Calculated properties

Calculations on TaTlCl6 [C2/c] with r²SCAN+rVV10 yield a theoretical least direct gap of 2.99 eV.
Calculations on K5(NO2)(OH)4 [P1] with HSE06+D3 yield a theoretical least direct gap of 4.22 eV, a density of 2.22 g/cm³ and an energy above competing phases of 25 meV/atom.
With hybrid DFT (HSE06), we obtain for ZrSeS2 [P2_1/m] a theoretical least direct gap of 1.77 eV.
With DFT (r2SCAN), we obtain for PbBiAuF8 [I-4] a theoretical least direct gap of 2.01 eV.
Calculations on Li2BH4Br [Pna2_1] with hybrid DFT (HSE06) yield a theoretical least direct gap of 7.27 eV.
With hybrid DFT (HSE06), we obtain for ZrI2 [R3m] a theoretical least direct gap of 1.63 eV. In experiments on ZrI2 (α (β-MoTe2 type), P21/m), the band gap is 0.1 eV (approximate, electrical).
Calculations on Li2SiF6 [P312] with hybrid DFT (HSE06) yield a theoretical least direct gap of 11.06 eV.
With hybrid DFT (HSE06), we obtain for NbLaO4 [I4_1/amd] a theoretical least direct gap of 5.84 eV. In experiments on NbLaO4 (monoclinic fergusonite, C2/c), the band gap is 4.35 eV (powder, UV-vis diffuse reflectance).
Calculations on O3-RhNaO2 with hybrid DFT (HSE06) yield a theoretical least direct gap of 3.34 eV. Measurements on it find a band gap of 1.8 eV (298 K, UV-vis diffuse reflectance).
Calculations on Ga4MgN4 [R3m] with hybrid DFT (HSE06) yield a theoretical least direct gap of 2.56 eV, a density of 5.73 g/cm³ and an energy above competing phases of 59 meV/atom.
With hybrid DFT (HSE06), we obtain for CsIrF6 [R-3] a theoretical least direct gap of 2.02 eV and a theoretical band gap with spin-orbit coupling of 1.94 eV.
With hybrid DFT (HSE06), we obtain for Ga3CuAs2Se2 [P-4m2] a theoretical least direct gap of 0.94 eV, a density of 5.34 g/cm³ and an energy above competing phases of 10 meV/atom.